## rock-salt ClLi (Fm-3m)
DFT (PBE) results
volume: 17.2 Å³ per atom
expt.: volume 17.00 Å³/atom (diffraction)